[DFT (r2SCAN)] Ti3Pd2C2 (#166): mean atomic volume = 12.7 Å3/atom
[r2SCAN+rVV10] barium disulfide (BaS2) (#15): mean atomic volume = 29.2 Å3/atom [expt.: volume = 29.04 Å³/atom (diffraction)]
[DFT (r2SCAN)] FeIr2Be (#225): mean atomic volume = 12.3 Å3/atom
[r2SCAN+rVV10] cesium oxalate (Cs2C2O4) (#55): mean atomic volume = 18.1 Å3/atom [expt.: Cs2C2O4 (P21/c): volume = 19.46 Å³/atom (diffraction)]
[r2SCAN+D4] antimony(III) telluride (Sb2Te3) (#11): mean atomic volume = 34.2 Å3/atom [expt.: Sb2Te3 (R-3m): volume = 31.24 Å³/atom (diffraction)]
[HSE06+D3] Bi3Ga2IrO9 (#147): mean atomic volume = 14.2 Å3/atom
[revTPSS] ordered Ni2Ge0.5Si0.5 (#31): mean atomic volume = 11.0 Å3/atom
[DFT (r2SCAN)] TlBa2RhNb2O9 (#164): mean atomic volume = 13.3 Å3/atom
[HSE06+D3] ordered CsAgTe0.5S0.5 (#51): mean atomic volume = 29.4 Å3/atom
[r2SCAN+rVV10] GeTeSe (#24): mean atomic volume = 30.7 Å3/atom
[r2SCAN+rVV10] ThCo2 (#191): mean atomic volume = 18.5 Å3/atom
[DFT (r2SCAN)] K4Mg3BeTe4Cl4 (P1): mean atomic volume = 30.8 Å3/atom
[DFT (r2SCAN)] SrAs (#189): mean atomic volume = 31.0 Å3/atom
[DFT (r2SCAN)] PdSiTe2 (#122): mean atomic volume = 27.5 Å3/atom
[BEEF-vdW] Ba6Mg19In4 (#216): mean atomic volume = 30.1 Å3/atom
[hybrid DFT (HSE06)] Mg4InPTe4 (#36): mean atomic volume = 32.0 Å3/atom